Calculated properties

PBE+D3(BJ) predicts that the point defect As_Se in SbSeI [No. 62] (1 in 8) has a lattice parameter a of 8.663 angstrom, a b lattice parameter of 4.087 angstrom, a c lattice constant of 10.38 angstrom, an average nearest-neighbor distance at the 3-coordinate dopant site of 2.738 angstrom and a relative change in mean atomic volume of -0.434 %.
PBE gives Ge substituting for Ga in In3GaAs4 [P-43m] (1 in 4) a lattice parameter a of 6.096 angstrom, an average nearest-neighbor distance at the 4-coordinate dopant site of 2.566 angstrom and a relative change in mean atomic volume of 0.875 %.
PBEsol gives the point defect C_N in antiperovskite AlMn3N (25% C) a lattice parameter a of 3.731 angstrom, an average nearest-neighbor distance at the 6-coordinate dopant site of 1.881 angstrom and a relative change in mean atomic volume of 0.604 %.
PBE predicts that the point defect N_O (site 4 of 6) in ordered W0.75Mo0.25O3 [No. 75] (8.33% N) has a lattice parameter a of 5.354 angstrom, a c lattice constant of 8.058 angstrom, an average nearest-neighbor distance at the doped site of 1.790 angstrom and a relative change in mean atomic volume of 1.579 %.
When Ag (P63/mmc) is measured, a = 2.93, c = 4.79 Å (diffraction). PBEsol gives hcp Ag [P63/mmc] a lattice parameter a of 2.864 angstrom and a c lattice constant of 4.702 angstrom.
PBE predicts that the point defect Te_As in ordered AlSb0.5As0.5 [No. 115] (1 in 8) has a lattice parameter a of 4.274 angstrom, a c lattice constant of 5.971 angstrom, an average nearest-neighbor distance at the 4-coordinate dopant site of 2.781 angstrom and a relative change in mean atomic volume of 1.813 %.
PBE gives MnNiP [P-62m] a lattice parameter a of 5.858 angstrom and a c lattice constant of 3.459 angstrom.
PBEsol gives the point defect P_S in Co2MgS4 [No. 227] (1 in 16) a lattice parameter a of 9.674 angstrom, an average nearest-neighbor distance at the 4-coordinate dopant site of 2.287 angstrom and a relative change in mean atomic volume of 0.282 %.
rev-vdW-DF2 predicts that the point defect Al_Ge in Ge2Ti2Te5 [No. 164] (25% Al) has a lattice parameter a of 3.904 angstrom, a c lattice constant of 17.62 angstrom, an average nearest-neighbor distance at the 6-coordinate dopant site of 2.902 angstrom and a relative change in mean atomic volume of -0.140 %.
PBEsol predicts that the point defect In_Pb in PbGeSTe [No. 160] (1 in 7) has a lattice parameter a of 4.156 angstrom, a c lattice constant of 20.56 angstrom, an average nearest-neighbor distance at the 3-coordinate dopant site of 2.706 angstrom and a relative change in mean atomic volume of -1.338 %.
PBE+D3(BJ) gives the point defect Si_Ga (next to 1 Ga and 3 Se) in Ga3InTeSe3 [No. 156] (1 in 12) a lattice parameter a of 3.930 angstrom, a c lattice constant of 16.10 angstrom, an average nearest-neighbor distance at the 4-coordinate dopant site of 2.407 angstrom and a relative change in mean atomic volume of -0.197 %.
rVV10 gives the point defect P_Se in GaInSSe [No. 187] (1 in 8) a lattice parameter a of 3.899 angstrom, a c lattice constant of 16.05 angstrom, an average nearest-neighbor distance at the 3-coordinate dopant site of 2.369 angstrom and a relative change in mean atomic volume of -1.078 %.
PBE predicts that Hf3ZrO8 [Amm2] has a lattice parameter a of 3.609 angstrom, a b lattice parameter of 7.216 angstrom and a c lattice constant of 10.54 angstrom.
PBE predicts that ordered W0.5Mo0.5N [No. 44] has a lattice parameter a of 2.871 angstrom, a b lattice parameter of 5.750 angstrom and a c lattice constant of 4.973 angstrom.
PBEsol predicts that the point defect As_P in high-temperature tetragonal NbPO5 (1 in 4) has a lattice parameter a of 6.505 angstrom, a c lattice constant of 4.057 angstrom, an average nearest-neighbor distance at the 4-coordinate dopant site of 1.685 angstrom and a relative change in mean atomic volume of 1.800 %.
In the lab, CdO (monteponite, Fm-3m) shows a density of 8.2386 g/cm³ (X-ray). PBE predicts that zinc-blende CdO has a lattice parameter a of 5.134 angstrom, a crystal density of 6.302 g/cm³, a mean nearest-neighbour (NN) spacing of 2.223 angstrom and a mean interatomic distance between cadmium and its 4 nearest neighbouring atoms of 2.223 angstrom.
r2SCAN gives Sb substituting for Sn in MoSn3S8 [R-3m] (1 in 6) a lattice parameter a of 7.410 angstrom, a c lattice constant of 17.75 angstrom, an average nearest-neighbor distance at the 6-coordinate dopant site of 2.620 angstrom and a relative change in mean atomic volume of 0.656 %.
r2SCAN predicts that Zr4CN3 [No. 12] has a lattice parameter a of 12.34 angstrom, a b lattice parameter of 3.212 angstrom, a c lattice constant of 5.559 angstrom and an interaxial angle β in the conventional cell of 116.7 deg.
PBEsol predicts that AlGaIn2S6 [No. 8] has a lattice parameter a of 13.05 angstrom, a b lattice parameter of 3.654 angstrom, a c lattice constant of 9.997 angstrom, a crystal density of 3.958 g/cm³, a mean nearest-neighbour (NN) spacing of 2.381 angstrom and an interaxial angle β in the conventional cell of 114.1 deg.
PBEsol gives the point defect S_N (next to 1 In and 5 Sc) in InSc5N6 [No. 12] (1 in 12) a lattice parameter a of 16.72 angstrom, a b lattice parameter of 3.227 angstrom, a c lattice constant of 5.582 angstrom, an average nearest-neighbor distance at the 6-coordinate dopant site of 2.430 angstrom and a relative change in mean atomic volume of 4.128 %.
PBEsol predicts that the point defect Ge_Si (next to 2 Ni and 4 Pt) in NiPt3Si4 [No. 6] (1 in 16) has a lattice parameter a of 5.436 angstrom, a b lattice parameter of 3.562 angstrom, a c lattice constant of 5.875 angstrom, an average nearest-neighbor distance at the 6-coordinate dopant site of 2.511 angstrom and a relative change in mean atomic volume of 0.579 %.
PBEsol predicts that ordered Ge0.5Si0.5O2 [No. 82] has a lattice parameter a of 4.991 angstrom and a c lattice constant of 7.450 angstrom.
r2SCAN+D3(BJ) predicts that the point defect Ti_Hf in Zr2HfS6 [No. 164] (1 in 4) has a lattice parameter a of 3.637 angstrom, a c lattice constant of 17.49 angstrom, an average nearest-neighbor distance at the 6-coordinate dopant site of 2.468 angstrom and a relative change in mean atomic volume of -1.140 %.
r2SCAN gives the point defect Pb_Al (site 3 of 3) in ordered Ga0.125Al0.875As [No. 115] (1 in 14) a lattice parameter a of 8.102 angstrom, a c lattice constant of 5.724 angstrom, an average nearest-neighbor distance at the 4-coordinate dopant site of 2.761 angstrom and a relative change in mean atomic volume of 2.701 %.
PBEsol predicts that Sn substituting for Al in LiAl [R-3m] (under +2% of biaxial strain in the (111) plane, 1 in 16) has a lattice parameter a of 4.558 angstrom, a c lattice constant of 11.01 angstrom, an average nearest-neighbor distance at the 8-coordinate dopant site of 2.865 angstrom and a relative change in mean atomic volume of 0.811 %.
LDA predicts that ordered InP0.5As0.5 [No. 156] has a lattice parameter a of 4.184 angstrom and a c lattice constant of 20.66 angstrom.
r2SCAN+rVV10 predicts that GeBiSbTe4 [No. 160] has a lattice parameter a of 4.297 angstrom and a c lattice constant of 41.84 angstrom.
PBE gives SnSiGe2 [R3m] a lattice parameter a of 4.176 angstrom and a c lattice constant of 20.53 angstrom.
rev-vdW-DF2 predicts that PtTaSe4 [No. 164] has a lattice parameter a of 3.614 angstrom and a c lattice constant of 11.76 angstrom.
PBE gives a sheet of BiSbSeTe2 a lattice parameter a of 4.277 angstrom, a b lattice parameter of 7.424 angstrom, a mean nearest-neighbour (NN) spacing of 2.992 angstrom, a height difference Δz between the highest and lowest atoms of 7.205 angstrom and a mean interatomic distance between bismuth and its 6 nearest neighbouring atoms of 3.079 angstrom.
PBEsol predicts that the point defect Se_Sb (site 3 of 4) in Al3AsSb2 [No. 156] (1 in 12) has a lattice parameter a of 4.223 angstrom, a c lattice constant of 20.89 angstrom, an average nearest-neighbor distance at the 4-coordinate dopant site of 2.564 angstrom and a relative change in mean atomic volume of -0.872 %.
PBEsol gives the point defect Cd_Mg in Ag3Mg [No. 139] (1 in 8) a lattice parameter a of 4.082 angstrom, a c lattice constant of 8.159 angstrom, an average nearest-neighbor distance at the 12-coordinate dopant site of 2.901 angstrom and a relative change in mean atomic volume of 0.306 %.